G0W0@r2SCAN, plus r2SCAN's shift by spin-orbit coupling predicts that Na3MoO4Cl (space group P4/nmm) (on the r2SCAN structure) has a computed electronic band gap of 7.57 eV.

r2SCAN0 predicts that benitoite-type BaTiSi3O9 has an atomic volume of 13.2 A^3/atom. In the lab, BaTiSi3O9 (P-6c2) shows a volume of 13.31 Å³/atom (diffraction).

HSE06+D3 predicts that FeSb2O4 (space group P42/mbc) (remark: D3 may have made this false) has a maximum phonon frequency at Γ with the non-analytical term correction of 764 1/cm.

HSEsol, Reuss's bound, as under hydrostatic pressure gives tetragonal zircon BiVO4 (space group I41/amd) a bulk modulus K of 128 GPa. In experiments on BiVO4 (C2/c), the bulk modulus is 150 GPa.